At the SCAN level, In3Ga2PAs4 in Imm2 (+4.5% shear strain between [001] and [010]) (remark: doubtful: the gap is so narrow that the bands may be crossed or inverted) shows a calculated band gap of 0.05 eV.
According to HSE06+D3(BJ), a 2D sheet of gallium telluride (GaTe) has a calculated band gap of 2.10 eV.
At the r2SCAN meta-GGA level, intermetallic Au4AgIn2Sn in Pmm2 (-2.25% uniaxial strain along [100], other dimensions held) shows a calculated band gap of 0.00 eV.
According to r2SCAN meta-GGA, intermetallic Fe6GaSn in P-6m2 (spins ferromagnetic) has a calculated band gap of 0.00 eV.
According to HSE06@PBE, BiSbSeTe2 in Cm (remark: doubtful: the gap is so narrow that the bands may be crossed or inverted) has a calculated band gap of 0.03 eV.
According to r2SCAN0, tin dioxide (SnO2) in P42/nmc has a calculated band gap of 3.62 eV. As measured, SnO2 (P42/mnm) has a band gap of 3.5 eV (n-type electrode).
At the DFT (PBEsol) level, intermetallic TaNbCo4 in P-6m2 (no spin) shows a calculated band gap of 0.00 eV.
At the DFT (PBEsol) level, zinc-blende InP in F-43m shows a calculated band gap of 0.58 eV. As measured, it has a band gap of 1.35 eV (sphalerite, at Γ).
At the HSE06 hybrid DFT level, MgZn3Se4 (magnesium zinc selenide) in P3m1 (+3% biaxial strain in the (0001) plane) shows a calculated band gap of 2.19 eV.
At the r2SCAN+D4 level, InTe in P63/mmc (+0.8% uniaxial strain along [11-20]) shows a calculated band gap of 0.45 eV. Experiment gives InTe (P63/mmc) a band gap of 2.1 eV (film, 1 layer, scanning tunnelling spectroscopy).
According to DFT (PBE), Ge3Si in P3m1 (+3.6% uniaxial strain along [11-20], other dimensions held) has a calculated band gap of 0.00 eV.
According to HSE03, Sc3InAlN5 (scandium indium aluminum nitride) in Cm (on the lattice of Sc3GaAlN5) has a calculated band gap of 1.77 eV.
At the LAK level, Sc5InN6 (scandium indium nitride) in Cmmm shows a calculated band gap of 0.97 eV.
At the optB88-vdW level, silica (SiO2) in C2 shows a calculated band gap of 6.32 eV. In experiments on SiO2 (phase not stated), the band gap is 9.0 eV (indirect).
At the HSE06@PBE level, CuPt-ordered GaAlAs2 shows a calculated band gap of 1.61 eV.
According to DFT (PBEsol), Au2Nb3S6Te in P-62m has a calculated band gap of 0.00 eV.